DFT results

In experiments on ZnRh2O4 (Fd-3m), the volume is 11.12 Å³/atom (diffraction). zinc rhodium oxide (Fd-3m, cubic) was studied in r2SCAN meta-GGA, where its cell volume per atom equals 11 Å³/atom.